We ran DFT-HSE06 on KBa2CrCl8 [P-1] and found that its theoretical least direct gap is 3.59 eV.
We ran DFT-HSE06 on K2PbP4O12 [I-4] and found that its theoretical least direct gap is 6.82 eV, its theoretical band gap with spin-orbit coupling is 5.64 eV and its theoretical least direct gap with spin-orbit coupling is 5.67 eV.
We ran r2SCAN+rVV10 on C2H2N4O3 [P2_1/c] and found that its theoretical least direct gap is 2.31 eV.
When NaBCl4 [I-42m] is calculated with DFT-HSE06, the theoretical least direct gap is 7.18 eV and the theoretical band gap with spin-orbit coupling is 6.75 eV.
We ran DFT-HSE06 on Ga2GeSe [I-42d] and found that its theoretical least direct gap is 1.20 eV and its theoretical band gap with spin-orbit coupling is 1.11 eV.
We ran GW (G0W0@HSE06) on rutile vanadium dioxide [P4_2/mnm] and found that its theoretical least direct gap is 1.80 eV, its theoretical band gap with spin-orbit coupling is 1.57 eV, its distance between the two spins' valence tops is 0.63 eV, its distance between the two spins' conduction bottoms is 0.71 eV, its quasiparticle weight at valence top is 0.73 and its quasiparticle weight at conduction bottom is 0.73. As measured, VO2 (monoclinic M1, P21/c) has an optical gap of 0.6 eV.
We ran DFT-HSE06 on Pm4N2S3 [C2/m] (remark: 4f levels left out) and found that its theoretical least direct gap is 2.13 eV.
When C14H13N5O5S [P-1] is calculated with r2SCAN+rVV10, the theoretical least direct gap is 2.61 eV.
When Cs2Cd2AsP [P4mm] is calculated with r2SCAN+rVV10, the theoretical least direct gap is 0.62 eV.
We ran DFT-HSE06 on 6H-CdI2 [P-3m1] and found that its theoretical least direct gap is 3.31 eV, its theoretical band gap with spin-orbit coupling is 2.81 eV and its theoretical least direct gap with spin-orbit coupling is 3.02 eV. When CdI2 (P63mc) is measured, the smallest direct gap is 3.8 eV (at an unstated temperature, by optical reflectivity, on a single crystal). When CdI2 (hexagonal) is measured, the band gap is 3.47 eV.
We ran DFT-HSE06 on MgScO(BO3) [Pmc2_1] and found that its theoretical least direct gap is 5.37 eV and its theoretical band gap with spin-orbit coupling is 5.29 eV.
We ran DFT-HSE06 on CuCrZrS4 [P2] and found that its theoretical least direct gap is 1.64 eV.
We ran DFT-HSE06 on barium monoferrite (BaFe2S4) and found that its theoretical least direct gap is 2.66 eV.
We ran DFT-HSE06 on K2BeSnSe4 [I-4] and found that its theoretical least direct gap is 2.62 eV, its theoretical band gap with spin-orbit coupling is 2.59 eV and its theoretical least direct gap with spin-orbit coupling is 2.59 eV.
When Sr2PbS3 [Immm] is calculated with DFT-HSE06, the theoretical least direct gap is 2.94 eV, the theoretical band gap with spin-orbit coupling is 2.33 eV and the theoretical least direct gap with spin-orbit coupling is 2.33 eV.
When Mn2BrCl3 [C2/m] is calculated with DFT-HSE06, the theoretical least direct gap is 4.28 eV.